When Sr2Hf3O8 in C2/m (start: r²SCAN) is calculated with G0W0@r2SCAN, the minimum direct gap from r²SCAN-based G₀W₀ is 6.97 eV and the Eg,dir − Eg (G0W0 on r2SCAN) is 0.22 eV.
When TmAcO3 in Pnma is calculated with G0W0@r2SCAN (remark: 4f levels left out), the minimum direct gap from r²SCAN-based G₀W₀ is 6.55 eV and the Eg,dir − Eg (G0W0 on r2SCAN) is 0.04 eV.
We ran G0W0@r2SCAN on HfW2O8 in C2/c (start: r²SCAN) and found that its minimum direct gap from r²SCAN-based G₀W₀ is 5.71 eV and its Eg,dir − Eg (G0W0 on r2SCAN) is 0.02 eV.
We ran G0W0@r2SCAN on BaCdO2 in Pnma (start: r²SCAN) and found that its minimum direct gap from r²SCAN-based G₀W₀ is 2.58 eV and its Eg,dir − Eg (G0W0 on r2SCAN) is 0.10 eV.
We ran G0W0@r2SCAN on Mg2TiSn(SO4)6 in R3 (start: r²SCAN) and found that its minimum direct gap from r²SCAN-based G₀W₀ is 5.85 eV and its Eg,dir − Eg (G0W0 on r2SCAN) is 0.08 eV.
When Ga2SiSe in I-42d (start: r²SCAN) is calculated with G0W0@r2SCAN, the minimum direct gap from r²SCAN-based G₀W₀ is 2.12 eV and the Eg,dir − Eg (G0W0 on r2SCAN) is 0.14 eV.
We ran G0W0@r2SCAN on BaRhF5 in C2/c (start: r²SCAN) and found that its minimum direct gap from r²SCAN-based G₀W₀ is 3.75 eV and its Eg,dir − Eg (G0W0 on r2SCAN) is 0.00 eV.
When YSc3O6 in P21/m (start: r²SCAN) is calculated with G0W0@r2SCAN, the minimum direct gap from r²SCAN-based G₀W₀ is 4.91 eV and the Eg,dir − Eg (G0W0 on r2SCAN) is 0.00 eV.
We ran G0W0@r2SCAN on half-Heusler TiPtSn in F-43m (start: r²SCAN) and found that its minimum direct gap from r²SCAN-based G₀W₀ is 1.72 eV and its Eg,dir − Eg (G0W0 on r2SCAN) is 0.73 eV.
We ran G0W0@r2SCAN on InS in Pnnm (start: r²SCAN) and found that its minimum direct gap from r²SCAN-based G₀W₀ is 2.81 eV and its Eg,dir − Eg (G0W0 on r2SCAN) is 0.10 eV. In the lab, InS (Pnnm) shows a smallest direct gap of 2.58 eV (orthorhombic, single crystal, 10 K, optical absorption).
We ran G0W0@r2SCAN on Cd4TeSe3 in I-42m (start: r²SCAN) and found that its minimum direct gap from r²SCAN-based G₀W₀ is 1.62 eV and its Eg,dir − Eg (G0W0 on r2SCAN) is 0.00 eV.
We ran G0W0@r2SCAN on Sn3GeTe4 in R3m (start: r²SCAN) and found that its minimum direct gap from r²SCAN-based G₀W₀ is 0.37 eV and its Eg,dir − Eg (G0W0 on r2SCAN) is 0.00 eV.
When orthorhombic MgGeN2 in Pna21 (start: r²SCAN) is calculated with G0W0@r2SCAN, the minimum direct gap from r²SCAN-based G₀W₀ is 4.67 eV and the Eg,dir − Eg (G0W0 on r2SCAN) is 0.00 eV. Measurements on MgGeN2 (Pna21) find a band gap of 4.28 eV (film, optical transmittance).
When Ca3Si2P4 in P21/c (start: r²SCAN) is calculated with G0W0@r2SCAN, the minimum direct gap from r²SCAN-based G₀W₀ is 1.89 eV and the Eg,dir − Eg (G0W0 on r2SCAN) is 0.02 eV.
We ran G0W0@r2SCAN on Ga2Te3 in Cc (start: r²SCAN) and found that its minimum direct gap from r²SCAN-based G₀W₀ is 1.80 eV and its Eg,dir − Eg (G0W0 on r2SCAN) is 0.20 eV.
We ran G0W0@r2SCAN on CdGa4Sb4Se in R3m (start: r²SCAN) and found that its minimum direct gap from r²SCAN-based G₀W₀ is 0.62 eV and its Eg,dir − Eg (G0W0 on r2SCAN) is 0.00 eV.
When β-Ga2Se3 in Cc (start: r²SCAN) is calculated with G0W0@r2SCAN, the minimum direct gap from r²SCAN-based G₀W₀ is 2.45 eV and the Eg,dir − Eg (G0W0 on r2SCAN) is 0.00 eV. Experimentally, Ga2Se3 (Cc) has a band gap of 1.98 eV (β, 300 K, electrical).
When GeS2-II (start: r²SCAN) is calculated with G0W0@r2SCAN, the minimum direct gap from r²SCAN-based G₀W₀ is 4.27 eV and the Eg,dir − Eg (G0W0 on r2SCAN) is 0.18 eV.
When Mg2SnO4 in Pbam (start: r²SCAN) is calculated with G0W0@r2SCAN, the minimum direct gap from r²SCAN-based G₀W₀ is 5.86 eV and the Eg,dir − Eg (G0W0 on r2SCAN) is 0.09 eV.
When CaAs2O6 in P-31m (start: r²SCAN) is calculated with G0W0@r2SCAN, the minimum direct gap from r²SCAN-based G₀W₀ is 7.16 eV and the Eg,dir − Eg (G0W0 on r2SCAN) is 0.34 eV.
When calcite-type ScBO3 (start: r²SCAN) is calculated with G0W0@r2SCAN, the minimum direct gap from r²SCAN-based G₀W₀ is 7.60 eV and the Eg,dir − Eg (G0W0 on r2SCAN) is 0.00 eV.
When Ba2CaO3 in P-3m1 (start: r²SCAN) is calculated with G0W0@r2SCAN, the minimum direct gap from r²SCAN-based G₀W₀ is 4.41 eV and the Eg,dir − Eg (G0W0 on r2SCAN) is 0.13 eV.
When Er2TeS2 in Immm (start: r²SCAN) is calculated with G0W0@r2SCAN (remark: 4f levels left out), the minimum direct gap from r²SCAN-based G₀W₀ is 3.46 eV and the Eg,dir − Eg (G0W0 on r2SCAN) is 0.37 eV.
We ran G0W0@r2SCAN on brownmillerite Sr2In2O5 (start: r²SCAN) and found that its minimum direct gap from r²SCAN-based G₀W₀ is 2.90 eV and its Eg,dir − Eg (G0W0 on r2SCAN) is 0.00 eV.